Calculated properties

When rhombohedral WMg3O6 (R-3) is calculated with a fit to the RPA's screening (on r2SCAN's bands), the screening parameter μ is 1.38 Å⁻¹.
When Pr4O5 (I4/m) is calculated with r²SCAN, the shear modulus of elasticity is 55 GPa and the modulus of elasticity is 144 GPa.
When trigonal Th3Ga3CsTe3 (P-31m) is calculated with r2SCAN+rVV10, the bulk elastic modulus is 41 GPa.
We ran r²SCAN on a (111) slab of L12 scandium trialuminide and found that its electron work function is 4.4 eV.
When orthorhombic AgBi2O6P (Pna2_1) is calculated with r2SCAN+rVV10, the density ρ is 7.58 g/cm^3, the energy relative to competing phases is 12 meV/atom and the cohesive energy per atom is 4.54 eV atom⁻¹.
When trigonal ThSc2CsAsTe3 (P-3m1) is calculated with r²SCAN, the shear modulus of elasticity is 27 GPa and the modulus of elasticity is 68 GPa.
When triclinic ScSeS (P-1) is calculated with r²SCAN, the shear modulus of elasticity is 33 GPa and the modulus of elasticity is 82 GPa.
When monoclinic Ca3Li4Si2N6 (C2/c) is calculated with an estimate of Ce³⁺'s light (PBEsol ΔSCF and a learned potential's force constants, scaled to measurement), the estimated E_em (Ce³⁺, 5d→4f) is 1.52 eV.
We ran r²SCAN on a (11-20) slab of trigonal W3TaHf2 (P-3m1) and found that its surface formation energy is 2.5 J/m².
We ran r²SCAN on neutral v_Bi in tetragonal ZrBi2O4Se (P4/mmm) (remark: unsure) and found that its ΔM_tot per vacancy is 0.00 μ_B.
When Na2TiMoO6 (C2) is calculated with r²SCAN, the volume is 13 Å3/atom.
When trigonal Zn2Pd2Mg (P-3m1) is calculated with HSE, the volume is 17 Å3/atom.